DFT results

- CuZn2AlTe4 (I-42m): HSE06 a-axis lattice thermal conductivity at 300 K (BTE, HSE06) 9.98 W m-1 K-1, κ_lat along the b axis at 300 K from the phonon Boltzmann equation in HSE06 9.98 W m-1 K-1, phonon thermal conductivity along c at 300 K from Boltzmann transport calculations with the HSE06 hybrid functional 9.94 W m-1 K-1, HSE06 BTE mean free path Λ50 at 50% thermal conductivity accumulation at 300 K 194.1 nm, average isotopically pure lattice thermal conductivity at 300 K (BTE, HSE06) 10.19 W m-1 K-1, τ_4ph⁻¹/τ_tot⁻¹ for heat-carrying phonons at T = 300 K (HSE06, Boltzmann equation) 15.2 %
- Cd2GeSiAs4 (I-4): phonons at Γ and the response to a field (r²SCAN+rVV10) εs (AMSET input) 15.0, effective polar optical phonon energy 25 meV
- zirconium niobium silicide (ZrNbSi) (I4/mmm), spin-orbit: if heavy: r2SCAN ωln 21.4 meV, λep⟨(ħω)²⟩ in r²SCAN, including any correction for spin–orbit coupling 221 meV²
- ordered Ga0.5Al0.5N (P3m1): r²SCAN+rVV10 phononic thermal conductivity κph parallel to the crystallographic a axis at 300 K from the BTE at the r2SCAN level 220.40 W m-1 K-1, phonon thermal conductivity along b at 300 K from r²SCAN Boltzmann transport calculations 220.40 W m-1 K-1, c-axis lattice thermal conductivity at 300 K from the Boltzmann transport equation with r2SCAN 135.22 W m-1 K-1, Λ at κ_cum/κL = 0.5 (r2SCAN phonon BTE, 300 K) 524.3 nm, average LTC at 300 K excluding isotope scattering, from r2SCAN Boltzmann transport calculations 206.77 W m-1 K-1, four-phonon contribution to the total scattering rate of heat-carrying phonons at 300 K (BTE, r2SCAN) 2.7 %
- ordered In0.75Ga1.25O3 (Ia-3d): r2SCAN G 74 GPa, Young's modulus 194 GPa
- ScHf2Sb (I-4): r2SCAN volumetric mass density 9.58 g/cm^3, formation energy with respect to competing phases 76 meV atom⁻¹, density of states at the Fermi level 0.791 per eV per atom
- strontium niobium oxide (SrNb6O16) (Amm2): r²SCANh formation energy from the elements -2.98 eV/atom
- Y3Sc2Ga3O12 garnet: r²SCAN with independent particles and HSE06's gap Abbe number Vd 47.0
- LiFePO4 (Pnma): Boltzmann equation in r²SCAN+U off-diagonal share of the phonon thermal conductivity at 300 K in an r2SCAN+U BTE calculation 14.97 %, mean relative phonon linewidth at 300 K (r2SCAN+U) 4.7 %
- hafnium selenide (HfSe2) (P-3m1): r²SCAN+rVV10 lattice contribution to the thermal conductivity at 300 K, maximized over direction (Boltzmann equation, r2SCAN functional) 11.48 W m-1 K-1
- scandium indium oxide (Sc6In2O) (Fm-3m): r2SCAN volume 20.1 Å³ per atom
- iron germanide (Fe13Ge2) (C2/m), (110)-oriented surface: r2SCAN E_vac − EF 4.24 eV
- brannerite-type ZnV2O6: HSE06 computed energy gap 3.82 eV [measured: band gap 2.09 eV (powder, diffuse reflectance)]
- MgTe2O5 (Pbcn): r²SCANh computed direct band gap 3.38 eV, bandgap calculated with spin–orbit coupling (SOC) 3.33 eV, volumetric mass density 5.15 g/cm^3, formation energy with respect to competing phases 12 meV atom⁻¹
- BeB2C2 (Pmmn): r2SCAN volumetric mass density 2.33 g/cm^3, formation energy with respect to competing phases 12 meV atom⁻¹, cohesive energy 6.43 eV/atom
- mercury beryllium selenide (Hg3BeSe4) (I-42m): r2SCAN volume 25.8 Å³ per atom